Simulation summary

PBEsol predicts that a (100)-oriented surface of ZrS₂ (zirconium sulfide) (space group P2₁/m) (t_film = 14.4 Å) has an ionization energy of 5.95 eV. Measurements on ZrS2 (P-3m1) find an ionisation energy of 6.9 eV (single crystal, (001) face, photoemission threshold).

SevenNet-0 (machine-learned potential) gives Hf₃N₄ (hafnium nitride) (space group R3̄m) a formation energy of -1.65 eV per atom.